First-principles data

Crystal; Symmetry; Method; Remark; Highest zone-center phonon [cm-1]; measured
AlTa2O6; Cmmm, no. 65; r²SCANh; without LO-TO splitting; 873; -
alpha-quartz germanium(IV) oxide; -; HSE06 hybrid DFT; without LO-TO splitting; 971; highest zone-centre phonon = 960 cm⁻¹ (Raman)
Mg2CoNb2O8; C2/c, no. 15; r²SCAN+U; without LO-TO splitting; 857; -
SrZn2O3; Immm, no. 71; r²SCAN0; without LO-TO splitting; 610; -